First-principles data

GaBP₂ in P3m1, +1% biaxial strain in the (0001) plane
functional: HSE06@PBE
theoretical direct band gap: 1.746 eV

GeSi₃ in P-4m2
functional: HSE06@PBE
theoretical direct band gap: 1.200 eV

KTlO₂ in R-3m
functional: PBE0@PBE
theoretical direct band gap: 2.881 eV

MgZn2O3 in I-4m2, -1% biaxial strain in the (100) plane
functional: rev-vdW-DF2
theoretical direct band gap: 1.451 eV
experiment: MgZn2O3 (alloy, P63mc): band gap = 3.99 eV (film, optical transmission)

NaZnAs in P4/nmm
functional: WC
theoretical direct band gap: 0.415 eV

zincblende indium phosphide in F-43m, +2.4% uniaxial strain along [111], other dimensions held
functional: PBE+D3(BJ)
theoretical direct band gap: 0.432 eV
experiment: unstrained InP (zincblende, F-43m): band gap = 1.34 eV (300 K, direct)

rocksalt calcium selenide in Fm-3m, +1% biaxial strain in the (001) plane
functional: GW (G0W0@PBEsol)
theoretical direct band gap: 4.581 eV
experiment: unstrained CaSe (NaCl type, Fm-3m): smallest direct gap = 4.9 eV (single crystal, 2 K, direct gap at X point)

GaAl₂N₃ in P3m1, -2% biaxial strain in the (0001) plane
functional: HSE06 hybrid DFT
theoretical direct band gap: 4.433 eV
experiment: GaAl2N3 (alloy, P63mc): band gap = 4.87 eV (film, optical transmittance and reflectance)

InAlN₂ in R-3m, +3.38% shear strain between [1-100] and [0001]
functional: DFT-LDA
theoretical direct band gap: 1.921 eV
experiment: Al0.5In0.5N (alloy, wurtzite, P63mc): optical gap = 2.56 eV (film, sputtered on sapphire, degenerate n-type 10^20-10^21 cm-3, Burstein-Moss shifted)

NaCl-type strontium sulfide, at 6 GPa
functional: HSE06@PBE
theoretical direct band gap: 3.759 eV
experiment: SrS (NaCl structure, Fm-3m) at ambient pressure: smallest direct gap = 4.83 eV (2 K, at X)

BaSe3 in P-421m
functional: GW (G0W0@PBE)
theoretical direct band gap: 1.966 eV
experiment: smallest direct gap = 1.7 eV (powder, optical absorption edge)

2H-silicon carbide in P6₃mc
functional: SCAN
theoretical direct band gap: 4.486 eV
experiment: SiC (3C, F-43m): smallest direct gap = 6.0 eV (298 K)